Computed values

compound; symmetry; case; functional; remark; result; expt.
ScAu2In; Fm-3m; -; GGA-PBEsol; -; "G-modulus 28 GPa; Young's modulus E 79 GPa"; -
Rb3Hg2Cl7; I4/mmm, #139; -; r²SCAN; -; volume 31 Å³ per atom; -
Zr32C31; Pm-3m; -; r²SCAN; -; net magnetic moment μ 0.0 Bohr magnetons per atom; -
Cu2CdSnSeS3(010) slab; Cm, #8; -; r2SCAN+rVV10; -; surface energy 0.7 J/m2; -
CaCo2B2; I4/mmm, #139; elements: metals; r²SCAN; -; ΔE for the lowest-energy site swap of two unlike atoms 3.96 eV; -
Hg3BeTe4; I-42m; -; HSE06+D3; -; "computed minimum direct energy gap 1.02 eV; computed fundamental gap including spin–orbit effects 0.71 eV; ρ 7.81 g/cm^3; energy relative to the most stable decomposition products 12 meV/atom"; -
Pa3Mn2Al3; Cmcm, #63; -; r²SCAN; -; net magnetic moment μ 0.5 Bohr magnetons per atom; -
BaNi2In9; P6/mmm; -; r2SCAN+rVV10; -; "elongation of the equilibrium morphology 1; ECS flatness 1.04; average surface energy γ_avg of the Wulff particle 0.69 J/m2; E_form (5 nm NP) -0.147 eV atom⁻¹; sphericity (Wulff construction) 0.96; proportion of the equilibrium crystal habit covered by {0001} faces 8.3 %"; -
InGeTe3; R-3, #148; -; HSE; -; computed band gap Eg 1.1 eV; -
Zr3In; Pm-3m; (111) surface; r²SCAN; -; surface energy 1.7 J/m2; -
ordered CdTe0.8Se0.2; I-4, #82; -; DD-RSH-CAM with spin-orbit coupling; -; computed band gap Eg 1.6 eV; CdTe0.8Se0.2 (alloy, F-43m): band gap = 1.43 eV (photoluminescence)
La3MgN; Pm-3m; (111) surface; r²SCAN; perhaps lowered by a distortion; surface energy 0.9 J/m2; -
Bi16SnO19(SO3)7(001) slab; P1, #1; -; r²SCAN; may be polar; surface energy 0.5 J/m2; -
Zn2FeCr3O8; R-3m; -; r²SCAN; -; volume 10 Å³ per atom; -
Zr2TiO6; Pbcn; -; r2SCAN+rVV10; -; "ρ 5.56 g/cm^3; energy relative to the most stable decomposition products 11 meV/atom; cohesive energy 7.43 eV atom⁻¹"; -
Mg17Al11Sn(110) slab; Cm, #8; -; RPBE; -; RPBE adsorption energy of N -0.66 eV; -
CuGaGeTe4; I-4; -; r²SCAN; -; ΔEf -0.2 eV atom⁻¹; -
Li2MgGeO4; Pc; (011) surface; r²SCAN; may be polar; surface energy 1.1 J/m2; -
ordered inverse spinel Mg2TiO4(210) slab; -; -; r²SCAN; -; surface energy 1.5 J/m2; -
InAlO3; P6_3/mmc, #194; Sn substitutional on In; the study of a defect (r2SCAN, against HSE06's band edges); -; defect formation enthalpy at mid-gap EF under the growth conditions most favourable to the defect -0.88 eV; -
CaSb4Te7; P-3m1; -; vdW-DF3-opt2; -; net magnetic moment μ 0.0 Bohr magnetons per atom; -
Ta2MnAl3; R-3m, #166; -; r²SCAN; -; net magnetic moment μ 0.0 Bohr magnetons per atom; -
KGaTe2; I4/mcm; -; G0W0 with spin-orbit coupling; -; computed band gap Eg 1.7 eV; -
CdIn2SnAs4; I-42m; Ge on In's site; a hydrogen-like model (on r2SCAN's band mass); a hydrogen-like estimate; "donor level below the CBM (HSE06) 0.00 eV; HSE06 energy separation between the deepest defect level and the nearest band edge 0.00 eV"; -